{"formula": "Al₂InN₆Sc₃", "sg": "No. 156", "case": "at p = 6 GPa", "xc": "DFT (PBEsol)", "remark": "without LO-TO splitting", "highest optical phonon frequency at Γ [cm⁻¹]": 721}
{"formula": "hexagonal Na3Sb", "sg": "P63/mmc", "case": "-0.75% biaxial strain in the (0001) plane", "xc": "WC", "atomic volume [Å³/atom]": 28.9, "expt.": "unstrained Na3Sb (P63/mmc): volume 29.48 Å³/atom (diffraction)"}
{"formula": "ordered Sn₀.₂₅Si₀.₂₅Ge₀.₅", "sg": "No. 156", "case": "ε = +3% along [11̄00], all other strain components zero", "xc": "GFN1-xTB (tight binding)", "total energy per atom referenced to zero strain [meV/atom]": 6.990, "axial stress under uniaxial loading (tensile positive) [GPa]": 2.830}
{"formula": "CO₃Tl₂", "sg": "No. 193", "xc": "DFT (r2SCAN)", "cell parameter a [angstrom]": 5.701, "unit-cell parameter c [angstrom]": 7.099, "density [g/cm^3]": 7.793, "average nearest-neighbor distance ⟨d_NN⟩ [angstrom]": 1.824, "expt.": "CO3Tl2 (monoclinic, C2/m): density 7.11 g/cm³ (298 K)"}